{"compound": "CuGaP₂Rb", "space_group": "P-4m2", "method": "DFT-LDA", "average volume per atom [A^3/atom]": 23}
{"compound": "MgO₂Zn", "space_group": "P3m1", "method": "CHGNet 0.3.0 (machine-learned potential)", "average volume per atom [A^3/atom]": 10}
{"compound": "HfNi₂O₆Ti", "space_group": "R3", "system": "(0001) biaxial strain, ε = -1.6%", "method": "r²SCAN", "average volume per atom [A^3/atom]": 10}
{"compound": "Sc3In2N5", "space_group": "I4/mmm", "system": "+3% biaxial strain in the (001) plane", "method": "GGA-PBEsol", "average volume per atom [A^3/atom]": 12}
{"compound": "Cd4HgTe5", "space_group": "R3m", "method": "PET-OMat-S (machine-learned potential)", "average volume per atom [A^3/atom]": 36}
{"compound": "S₃SeW₂", "space_group": "Cm", "method": "PET-OMAD-S+D3(BJ) (machine-learned potential)", "average volume per atom [A^3/atom]": 17}
{"compound": "scandium aluminate", "space_group": "R-3", "system": "ordered, space group R3, 36% unlike pairs", "measured": "ScAlO3 (Pnma): volume 9.30 Å³/atom (283 K, diffraction)", "method": "GGA-PBEsol", "average volume per atom [A^3/atom]": 10}
{"compound": "AuIn₄", "space_group": "Ccce", "system": "(010) biaxial strain, ε = -1%", "method": "r²SCAN", "average volume per atom [A^3/atom]": 25}